Ga4AlBN6 (R3) by DD-r2SCANH → theoretical minimum direct band gap 4.666 eV
V3Mo2Pd (P4/mmm) by PET-MAD-S 1.6 (machine-learned potential) → elastic tensor component C44 83.06 GPa, VRH Poisson's ratio 0.299, polycrystalline longitudinal elastic wave velocity vl 5.824 km s⁻¹, shear sound speed (polycrystalline) 3.121 km s⁻¹, Debye characteristic temperature from elastic data 426.9 K
ZrOsSi (P-62m) by PBEsol → density of electronic states g(E) within roughly 0.2 eV on either side of the Fermi level 0.468 states/eV per atom, polycrystalline shear modulus in the Voigt-Reuss-Hill approximation 118.9 GPa, Hill-averaged Young's modulus 303.6 GPa, elastic tensor component C11 398.5 GPa, elastic tensor component C12 135.2 GPa, elastic tensor component C13 171.2 GPa
TaNbC2 (I41/amd) by PBEsol+DMFT → highest long-lived on-site d-electron moment in the paramagnetic (PM) phase 0.076 Bohr magnetons, largest instantaneous d-shell magnetic moment 1.654 Bohr magnetons, quasiparticle mass enhancement 1.035
RhCo2Al3 (P4/mmm) by r2SCAN → density of electronic states g(E) within roughly 0.4 eV on either side of the Fermi level 0.309 states/eV per atom, spin polarization near EF 38.02 %, largest single-site spin moment (m_max) 0.446 Bohr magnetons
CaO2 (C2/c) by r2SCANh → theoretical electronic band gap 4.68 eV
K4HClBr2 (P2/m), +2.25% biaxial (001) strain at constant perpendicular cell length by PBEsol → static k value 8.5
PdIn2 (Fm-3m) by r2SCAN → density 8.538 g/cc, average nearest-neighbour interatomic distance 2.769 Å, unit-cell parameter a 6.394 Å, ⟨dNN⟩ (Pd site, 8-fold coordination) 2.769 Å
ScCuIn (P63/mmc) by r2SCAN+SOC → atomic volume 18.7 A^3/atom
Sr2OI2 (Ibam), (100) biaxial strain, ε = +1% by r2SCAN+D4 → static k value 9.8
Pb3Hg2S3Te2 (R3m) by PBEsol → ΔEf -0.28 eV per atom
BaTaO3 (P4/mmm) by LDA → ΔEf -3.29 eV per atom
La2CdPbO4Br2 (Amm2) by rSCAN → electron effective mass 0.97 mₑ
YCu2Si (P63/mmc) by PBEsol (remark: without LO-TO splitting) → highest-frequency Γ mode without LO–TO splitting 328 cm^-1
HgZn7S6Te2 (P3m1) by r2SCAN+SOC → theoretical electronic band gap 0.17 eV
In3Ga2Al2P7 (R3m) by PET-OMat-S (machine-learned potential) (remark: without LO-TO splitting) → highest-frequency Γ mode without LO–TO splitting 442 cm^-1
Ac2PH2Br (P-3m1) by LDA → atomic volume 20.9 A^3/atom
Na2CdSnS4 (I-4), sheared by +2.25% between the [110] and [001] axes by HISS → theoretical electronic band gap 3.50 eV
hexagonal ZrO (P-62m) by MACE-MPA-0 (machine-learned potential) → atomic volume 13.1 A^3/atom [experiment: ZrO (Fm-3m): volume 12.33 Å³/atom (diffraction)]
CaO (P63/mmc) by rigid-ion Morse (force field) → lowest Γ-point phonon frequency excluding acoustic modes (imaginary reported as negative) 162.0 cm^-1
Hf3WAl2 (P-3m1) by MACE-MPA-0 (machine-learned potential) → incompressibility 160 GPa
CaCAs2 (R-3m) by r2SCAN → atomic volume 30.1 A^3/atom
Zr4Ag3In (P4/mmm) by SevenNet-0 (machine-learned potential) → atomic volume 20.7 A^3/atom
Ba2BiTaO6 (R-3) by PBEsol (remark: without LO-TO splitting) → highest-frequency Γ mode without LO–TO splitting 761 cm^-1